r²SCAN predicts that half-Heusler ErNiSb in F-43m (-2.25% biaxial strain in the (001) plane, other dimensions held) (remark: doubtful) has an electronic density of states near the Fermi level (within about 0.2 eV) of 0.254 states/eV per atom and a spin polarization around the Fermi energy of -80.96 %.
PBE+U predicts that Au₂CoSr₂O₆ in I4/mmm, #139 has a cell volume per atom of 13.8 Å³/atom.
rev-vdW-DF2 predicts that Ge₂Si₃C₃Sn₂ in P3m1, #156 has a cell volume per atom of 16.4 Å³/atom.
PBEsol gives CuZn2GaS4 in I-42m (-1.5% uniaxial strain along [001]) a cell parameter a of 5.354 Å, a lattice parameter c of 10.43 Å, a volumetric mass density of 4.356 g/cc, a nearest-neighbor distance averaged over all atoms of 2.287 Å, a shortest Ga nearest-neighbour distance of 2.287 Å and a longest Ga–X distance (X = first-shell neighbor) of 2.287 Å. Measurements on unstrained CuZn2GaS4 (I-42m) find a = 5.363, c = 10.587 Å (299 K, diffraction).
SCAN predicts that ordered BaZr₀.₅Ti₀.₅O₃ in Fm3̄m, #225 has a cell volume per atom of 13.7 Å³/atom.
CHGNet 0.3.0 (machine-learned potential) predicts that AgCo7O8 in R-3m (+3% uniaxial strain along [0001], other dimensions held) (remark: doubtful: it relaxed to a cell whose proportions differ from the given one's by over 8%) has an energy difference ΔE with respect to the unstrained lattice of 4.435 meV/atom and a σ_uniaxial (tensile > 0) of 4.753 GPa.
PBEsol predicts that MnBe₂ in P6₃/mmc, #194 has a cell volume per atom of 8.2 Å³/atom.
LDA predicts that MoGeSi in I4mm, #107 (-1.2% equibiaxial strain in (110)) (remark: doubtful) has an electronic density of states near the Fermi level (within about 0.2 eV) of 0.114 states/eV per atom.
PBEsol predicts that CoLiOSe in R3m, #160 (P = 6 GPa) has a cell volume per atom of 11.3 Å³/atom.
r²SCAN+rVV10 predicts that RbVCrO6 in Imma has a calculated energy gap of 0.79 eV.
PBE gives FeCo2Ni in Pmm2 a calculated energy gap of 0.00 eV.
HSE06 gives CuPb₂TeO₆ in I4/m, #87 (-1% equibiaxial strain in (001)) a maximum site-projected spin moment of 0.763 μ_B.
PBE+D3(BJ) gives ordered In₀.₅Al₀.₅BN₂ in P3m1, #156 a volumetric mass density of 4.252 g/cc, a nearest-neighbor distance averaged over all atoms of 1.803 Å, a cell parameter a of 2.650 Å, a lattice parameter c of 14.10 Å and an average nearest-neighbor distance at the 3-coordinate In site of 2.413 Å.
PBEsol+D3 predicts that ordered Cd₀.₅Zn₀.₅Te in P3m1, #156 has a directionally averaged hole effective mass (harmonic mean) of 0.202 m_0, a Hill shear modulus of 16.29 GPa, a Young's modulus (Voigt–Reuss–Hill average) of 44.22 GPa, an elastic constant C11 of 72.49 GPa and an elastic constant C12 of 42.12 GPa.
r²SCAN predicts that Ga2NI in P-6m2 has an electronic density of states near the Fermi level (within about 0.2 eV) of 0.154 states/eV per atom.
PBEsol gives NbTaHfN₃ in I4mm, #107 (remark: doubtful: it includes the strain energy of another functional's geometry) a ΔEf of -1.38 eV atom⁻¹.
PET-OMAD-S (machine-learned potential) predicts that Al₄ScYN₆ in Cm, #8 has a softest optical mode frequency at q = 0 (negative if unstable) of 169.2 cm⁻¹.
WC gives AlTa in P4/mmm, #123 a ΔEf of -0.22 eV atom⁻¹. In the lab, AlTa (phase not stated) shows a formation enthalpy of -19.2 kcal/mol (298 K).
PBE predicts that L12 Ga₃Sc has a softest optical mode frequency at q = 0 (negative if unstable) of 123.6 cm⁻¹.
r²SCAN gives orthorhombic Ti₂La₂O₇ in Cmc2₁, #36 (ε_biax = +3% in the (001) plane, all other strains zero) a nearest-neighbor distance averaged over all atoms of 2.000 Å, a shortest Ti nearest-neighbour distance of 1.782 Å and a longest Ti–X distance (X = first-shell neighbor) of 2.270 Å.
rev-vdW-DF2 gives TaW3Te8 in Imm2 a nearest-neighbor distance averaged over all atoms of 2.744 Å, a cell parameter a of 3.574 Å, a cell length b of 27.95 Å, a lattice parameter c of 6.184 Å and an average nearest-neighbor distance at the 3-coordinate Te site of 2.754 Å.
r²SCAN predicts that a two-dimensional structure of TiSSe (in the ZrSSe lattice) has an electron affinity of 5.58 eV.
PBE0@PBE predicts that ZnSnO3 in R3c has a calculated energy gap of 3.46 eV. Experimentally, it has a band gap of 3.4 eV.
PBEsol predicts that CdIn2Se4 in Aem2 has a volumetric mass density of 5.533 g/cc, a nearest-neighbor distance averaged over all atoms of 2.591 Å, a cell parameter a of 8.276 Å, a cell length b of 8.255 Å and a lattice parameter c of 11.56 Å. When CdIn2Se4 (tetragonal pseudocubic, P-42m) is measured, the density is 5.54 g/cm³.
EAM (force field) gives Co2PdNi in R-3m (-1% biaxial strain in the (0001) plane) a cell volume per atom of 12.1 Å³/atom.
HSE06@PBE predicts that a two-dimensional structure of ordered GaSe₀.₅S₀.₅ (remark: doubtful) has an electron affinity of 3.50 eV.
PW91 predicts that YLaO₃ in P3m1, #156 (+2.4% equibiaxial strain in (0001)) has an effective mass of electrons of 1.04 m_0.
PBE gives WS₂ in P6₃/mmc, #194 (under uniaxial strain of -0.75% in the [11̄00] direction) (remark: doubtful) an effective mass of electrons of 0.50 m_0.
SevenNet-0 (machine-learned potential) predicts that CuCo₂ in I4/mmm, #139 has a cell volume per atom of 13.3 Å³/atom.
HSE06@PBE gives ZnNa₃Cl₅ in I4/mcm, #140 a calculated minimum direct energy gap of 5.153 eV.
rev-vdW-DF2 gives ZrMoSe₄ in P6̄m2, #187 (ε_biax = +2% in the (0001) plane, all other strains zero) an energy difference ΔE with respect to the unstrained lattice of 9.540 meV/atom and an average in-plane stress (tensile positive) of 3.325 GPa.
r²SCAN gives AlB2-type MgB2 in P6/mmm (+4.5% uniaxial strain along [1-100], other dimensions held) a Fermi-level density of states of 0.222 states/eV per atom, an average electron speed at the Fermi level of 8.774 10⁵ m/s, an energy difference ΔE with respect to the unstrained lattice of 24.88 meV/atom and a σ_uniaxial (tensile > 0) of 18.10 GPa.